Calculated properties

| Formula | Symmetry | Functional | Volume [Å³/atom] | observed |
|---|---|---|---|---|
| Rh₂Sb | Fm3̄m | MACE-MPA-0 (machine-learned potential) | 18.2 | Rh2Sb (Pnma): volume = 15.89 Å³/atom (diffraction) |